Calculated properties

compound  symmetry  functional  result  experimental value
KLi2Sb  Fm-3m, No. 225  r²SCAN  D_calc 3.11 g/cc; ΔE vs. competing phases 72 meV/atom; cohesive energy (E_coh) 2.26 eV/atom  -
RhBe5  F-43m, No. 216  r²SCAN  net spin moment 0.00 μ_B/atom  -
rhombohedral LaOF  R-3m, No. 166  r²SCAN  D_calc 6.04 g/cc; ΔE vs. competing phases -58 meV/atom; cohesive energy (E_coh) 6.71 eV/atom  LaOF (CaF2 type, Fm-3m): density = 6 g/cm³ (X-ray density from lattice constants, X-ray diffraction)
Pb(OH)Cl  P63mc, No. 186  r²SCAN+rVV10  atomic volume 18.4 A^3/atom  Pb(OH)Cl (C2/m): volume = 17.49 Å³/atom (diffraction)
MgZrNiCd  F-43m, No. 216  r²SCAN+rVV10  formation energy -0.12 eV/atom  -
Ba13Ni2In4  Immm, No. 71  r²SCAN  maximum local moment m_max 0.44 μB; magnetic polarization J 0.07 T; absolute value of the spin polarization at EF 17 %; lowest energy among non-FM spin configurations, referenced to FM 236 meV per magnetic atom  -
Ni4Nb2O9  C2/c, No. 15  r²SCAN+U  current spin polarization along the optimal direction 0.0 %; maximum altermagnetic splitting ΔE_max 0.00 eV; mean altermagnetic spin-splitting energy ⟨ΔE⟩ 0.000 eV; energy by which the lowest altermagnetic ordering is favored over its best non-AM competitor -0.8 meV per magnetic atom  -
B2PN  I-42d, No. 122  r²SCANh  computed band gap Eg 3.31 eV  -
MnNi5Pd2  Immm, No. 71  PBE  maximum local moment m_max 3.55 μB; magnetic polarization J 0.91 T; absolute value of the spin polarization at EF 69 %; lowest energy among non-FM spin configurations, referenced to FM 36 meV per magnetic atom  -
RbNaFe2O4  Pc, No. 7  PBE  computed minimum direct band gap 1.70 eV  -
Bi5Se2S3I5  Cm, No. 8  r²SCAN  formation energy -0.47 eV/atom  BiS0.6Se0.4I (alloy, Pnma): formation enthalpy = -111.6 kJ/mol (298 K, EMF of concentration cells)
Ag2Ba7Sr2Se8  R-3m, No. 166  PBE  atomic volume 35.0 A^3/atom  -
CaTiS2  R-3m  HSE06  computed minimum direct band gap 1.48 eV  -
K2Ca8Pb3Bi2  I4/mmm, No. 139  PBE  formation energy -0.60 eV/atom  -
Hf2IrGe  Cmc21, No. 36  r²SCAN  atomic volume 18.4 A^3/atom  -
K2LiTi3As4  C222, No. 21  r²SCAN  formation energy -0.84 eV/atom  -